Within r2SCAN+rVV10, the point defect Fe_{Ir} in IrZrP (P31m, No. 157) (1 of 9 replaced) (remark: doubtful: it includes the strain energy of another functional's geometry) is found to have an energy of substitution of 0.4 eV.

Within DFT-PBEsol, a neutral Ir vacancy in Ti3Ir (Immm) (36-atom cell, Ti-rich) is found to have an E_f of 1.4 eV.

A neutral Th vacancy (next to 1 N and 3 O) in Th2NAsO (P3m1) (30-atom cell, from the pure elements) was studied in MS-B86bl (remark: doubtful: it includes the strain energy of another functional's geometry), where its E_f equals 7.0 eV.

Within PBEsol+DMFT, a neutral Ca vacancy (9-fold site) in Ca3Cu2Mn2Sb4 (P-3m1) (33-atom cell) is found to have a largest paramagnetic-state d-shell local moment at long times of 3.827 μB and a largest instantaneous d-shell magnetic moment of 3.928 μB.

Within HLE17, Pd2GdCd (Fm-3m, No. 225) is found to have a net magnetic moment μ of 1.8 Bohr magnetons per atom.

W2S3Te (C2/m, No. 12) was studied in r2SCAN+D3(BJ), where its formation enthalpy equals -0.7 eV per atom.

Within DFT-PBEsol, the point defect In_{Au} in AuLa2Ge (P4/mmm, No. 123) (1 of 8 replaced) is found to have a density of states within about 0.4 eV of the Fermi energy of 0.882 states/eV per atom.

Within DFT-r2SCAN, the neutral point defect Al_{Pt} in AlPtTa (F-43m, No. 216) (24-atom host supercell, chemical potentials taken from the elemental phases) is found to have an E_f of 5.4 eV.

Within DFT-HSE06, the neutral point defect H_{i} in MnKSbCl6 (P312, No. 149) (27-atom host supercell, chemical potentials taken from the elemental phases) (remark: doubtful: it includes the strain energy of another functional's geometry) is found to have an E_f of 1.9 eV.

Within r2SCAN+D3(BJ)-ATM, the (010) ZrLu2O5 surface (Cmcm, No. 63) (10.9 Å thick film) is found to have a calculated band gap of 3.4 eV.

Within TM, a 2D sheet of WNbS3Se (Pm, No. 6) (1-layer) is found to have a density of states within about 0.2 eV of the Fermi energy of 0.437 states/eV per atom.

Within DFT-PBEsol, the (100) Al4Ni2PtIr surface (I4mm, No. 107) (8.1 Å thick film) is found to have a density of states within about 0.2 eV of the Fermi energy of 0.388 states/eV per atom.

Within DFT (LDA), Li2SnS3 (Cmc21) is found to have a calculated band gap of 2.1 eV. Measurements on Li2SnS3 (C2/c) find a band gap of 2.38 eV.

Within HSEsol+SOC, a (010) slab of CdS (cadmium sulfide) (Pmmn, No. 59) (6.4 Å thick film) is found to have an IP of 6.5 eV. Experiment gives CdS (phase not stated) an ionisation energy of 7.26 eV (photothreshold).

Al2Mn3B2 (Cmmm, No. 65) was studied in DFT-r2SCAN (remark: doubtful), where its Voigt–Reuss–Hill shear modulus equals 92.03 GPa, its Hill Young's modulus E_H equals 218.4 GPa, its ν (Hill average) equals 0.187, its longitudinal acoustic velocity (polycrystalline average) equals 6.766 km/s, its S-wave velocity of the polycrystalline material equals 4.200 km/s and its θ_D from elastic constants equals 621.1 K.

Rb substituting for Cs in Cs2KNiF6 (Fm-3m) (1 in 8) was studied in r2SCAN+rVV10, where its density of states within about 0.4 eV of the Fermi energy equals 0.438 states/eV per atom, its spin polarization near E_F equals -48.15 %, its net spin magnetic moment per cell equals 11.99 μB and its maximum spin magnetic moment on a single atom equals 2.191 μB.